Compound  Symmetry  Case  Method  Cell volume per atom [Å³/atom]  experimental value
hexagonal CuBr (copper bromide)  P63/mmc, hexagonal  -  r2SCAN  22.3  CuBr (F-43m): volume 23.03 Å³/atom (diffraction)
orthorhombic BeGeF4  C2221, orthorhombic  -  HSE06+D3  14.3  -
monoclinic Sr2LuTa3O11 (strontium lutetium tantalum oxide)  P21/m, monoclinic  -  HSE06  12.7  -
tetragonal CaFe2P4 (calcium iron phosphide)  I4/mmm, tetragonal  without spin polarization  r2SCAN  16.0  -
hexagonal Ti3Pd3BeSi2 (titanium palladium beryllium silicide)  P-62m, hexagonal  -  r2SCAN  14.1  -
monoclinic Zn(OH)2·3H2O  Cc, monoclinic  -  r²SCAN+rVV10  7.2  -
monoclinic Pd2S3Cl  C2/m, monoclinic  -  r²SCAN+rVV10  19.7  -
rhombohedral Zn2GaCr3Se8 (zinc gallium chromium selenide)  R-3m, rhombohedral  -  r2SCAN  21.1  -
CaO6  Ccce  -  r2SCAN  12.2  -
LuCu2BS4  I-42m  -  HSEsol  15.7  -
tetragonal Mg-Ir-Pt-Zn compound Mg2Ir5Pt5Zn8  P4/mmm, tetragonal  -  r2SCAN  14.0  -
monoclinic PmLuO3 (promethium lutetium oxide)  Cm, monoclinic  -  r2SCAN  14.2  -
orthorhombic MnInBr3 (manganese indium bromide)  Pnma, orthorhombic  -  r²SCAN+U  29.7  -
orthorhombic RbNa2AuS2 (rubidium sodium gold sulfide)  Pnnm, orthorhombic  -  HSE06  27.8  -
orthorhombic SrI2 (strontium iodide)  Pnma, orthorhombic  -  r²SCAN+rVV10  38.2  volume 42.38 Å³/atom (diffraction)
orthorhombic NaMn2FeO6 (sodium manganese iron oxide)  Pmc21, orthorhombic  -  r2SCAN  9.3  -